DFT results

We ran DFT (PBEsol) on HfSiO4 (space group F-43m) (-2.4% biaxial strain in the (001) plane) and found that its energy relative to the unstrained cell is 6.126 meV/atom and its mean in-plane stress, positive in tension is -1.761 GPa. We ran DFT (PBE) on ClO₄TbY₂ (space group No. 123) and found that its formation energy is -3.22 eV/atom. We ran DFT (PBEsol) on ordered PbS₀.₅Se₀.₅ (space group No. 123) (-2.4% biaxial strain parallel to (001)) (remark: doubtful: the gap is so narrow that the bands may be crossed or inverted) and found that its calculated smallest direct gap is 0.127 eV. In experiments on unstrained PbS0.5Se0.5 (alloy, Fm-3m), the band gap is 0.33 eV (300 K). We ran DFT (r2SCAN) on rutile-type tungsten(IV) oxide and found that its formation energy is -2.01 eV/atom. In the lab, WO2 (monoclinic, P21/c) shows a formation enthalpy of -2.037 eV/atom (298 K). When ordered Sn₁.₅Si₀.₅Pb (space group No. 8) (keeping the Sn₃Ge₂Si lattice) is calculated with DFT-LDA, the density of states within about 0.2 eV of the Fermi level is 0.531 states/eV per atom. When MgCdHg2S4 (space group Pmm2) (on the lattice of MgCdHg2Se4) is calculated with DFT (r2SCAN), the mean distance to the nearest neighbour is 2.617 Å and the mean distance from the S site to its 4 nearest neighbours is 2.648 Å. We ran rSCAN on a sheet of PtO2 (+1.6% biaxial strain in its plane) and found that its ionization energy is 7.35 eV. When Cu₂Sb₂Sr (space group No. 164) is calculated with MACE-MPA-0 (machine-learned potential), the volume is 25.7 Å³/atom. We ran HSE06@PBE on GeH2 (space group P43212) (+1.12% shear strain between [100] and [001]) and found that its calculated smallest direct gap is 2.002 eV. We ran DFT (PBE) on GeLaPt₂Si (space group No. 25) (+4.5% biaxial strain parallel to (100)) and found that its density of states within about 0.2 eV of the Fermi level is 0.570 states/eV per atom, its energy relative to the unstrained cell is 45.79 meV/atom and its mean in-plane stress, positive in tension is 7.453 GPa. We ran DFT (PBE) on bcc titanium and found that its density of states within about 0.2 eV of the Fermi level is 2.161 states/eV per atom and its mean Fermi velocity is 3.106 10⁵ m/s. We ran DFT (PBE) on ErH₂K (space group No. 164) (keeping the KLaH₂ lattice) and found that its net magnetic moment is 0.49 μB/atom. When Al₈Au₄Y (space group No. 139) is calculated with revTPSS, the density of states within about 0.4 eV of the Fermi level is 0.343 states/eV per atom. When CaF2-type cobalt disilicide (shear strain of +2.25% between the [110] and [001] directions) is calculated with DFT (PBE), the mean distance to the nearest neighbour is 2.310 Å, the shortest distance from Si to its first shell of neighbours is 2.310 Å and the longest distance from Si to its first shell of neighbours is 2.330 Å. When GaAlN2 (space group Cm) is calculated with GW (G₀W₀@PBE), the calculated smallest direct gap is 3.976 eV. When ordered HgSe₀.₅Te₀.₅ (space group No. 156) (keeping the Cd₂SeTe lattice) is calculated with PBEsol0 (remark: doubtful: the k-mesh, or the interpolation on it, may be too coarse), the calculated smallest direct gap is 0.630 eV.